optPBE-vdW run on Cd6BeSe7 (R3) finished: electron band mass = 0.07 mₑ
CHGNet 0.3.0 (machine-learned potential) run on B20 manganese monosilicide finished: average volume per atom = 11.3 Å^3/atom; vs lab value: volume = 11.82 Å³/atom (diffraction)